Computed values

With LDA, we obtain for WMo (Cmmm) a density of electronic states g(E) within roughly 0.2 eV on either side of the Fermi level of 0.539 states/eV per atom and a Fermi velocity averaged over the Fermi surface of 8.129 10⁵ m/s. With LDA, we obtain for Ge2InSbTe5 (R3m) (remark: doubtful) a density of electronic states g(E) within roughly 0.2 eV on either side of the Fermi level of 0.245 states/eV per atom. Calculations on MoH6 (Im-3m) with r2SCAN (remark: doubtful) yield a density of electronic states g(E) within roughly 0.2 eV on either side of the Fermi level of 0.239 states/eV per atom. With r2SCAN, we obtain for alpha-Sn (Fd-3m) a density of electronic states g(E) within roughly 0.2 eV on either side of the Fermi level of 0.027 states/eV per atom, a polycrystalline shear modulus in the Voigt-Reuss-Hill approximation of 25.57 GPa, a Young's modulus E in the Hill approximation of 64.15 GPa, an elastic stiffness coefficient c11 of 67.67 GPa, an elastic stiffness coefficient c12 of 31.53 GPa and an elastic stiffness coefficient c44 of 32.26 GPa. As measured, it has a C11 of 70 GPa (inelastic neutron scattering data), a C12 of 29.3 GPa (inelastic neutron scattering) and a C44 of 36.2 GPa (inelastic neutron scattering). As measured, Sn (I41/amd) has a Young's modulus of 44.3 GPa (298 K, commercially pure). As measured, Sn (β (tetragonal), I41/amd) has a shear modulus of 20.6 GPa. Calculations on Th2Cu (I4/mcm) with LDA yield a density of electronic states g(E) within roughly 0.2 eV on either side of the Fermi level of 1.168 states/eV per atom. Calculations on FeCo2Pt (Pmm2) (+1.6% uniaxial strain along [010]) with LDA (VWN) yield a density of electronic states g(E) within roughly 0.2 eV on either side of the Fermi level of 0.988 states/eV per atom, a spin polarization around the Fermi energy of -48.87 % and a largest on-site spin moment of 2.685 μ_B. With r2SCAN, we obtain for HfSnPtSe6 (P3m1) (on the lattice of HfTiPtSe6) a density of electronic states g(E) within roughly 0.2 eV on either side of the Fermi level of 0.083 states/eV per atom. With PBEsol+SOC, we obtain for TlBi (Pm-3m) a density of electronic states g(E) within roughly 0.2 eV on either side of the Fermi level of 0.625 states/eV per atom. With PBE, we obtain for TiBiFe2O6 (R3) a density of electronic states g(E) within roughly 0.2 eV on either side of the Fermi level of 0.753 states/eV per atom, a spin polarization around the Fermi energy of 21.03 % and a largest on-site spin moment of 3.353 μ_B. Calculations on NbTa2C2Si (P-3m1) with PBEsol yield a density of electronic states g(E) within roughly 0.2 eV on either side of the Fermi level of 0.503 states/eV per atom. With PBEsol, we obtain for delta′-dititanium nitride (+2% biaxial strain in the (100) plane) a density of electronic states g(E) within roughly 0.2 eV on either side of the Fermi level of 0.412 states/eV per atom, a strain energy E_s of 11.49 meV atom⁻¹ and a mean in-plane stress (negative in compression) of 7.381 GPa. Calculations on InBSb2 (R3m) with LDA yield a density of electronic states g(E) within roughly 0.2 eV on either side of the Fermi level of 0.215 states/eV per atom and a Fermi velocity averaged over the Fermi surface of 4.322 10⁵ m/s.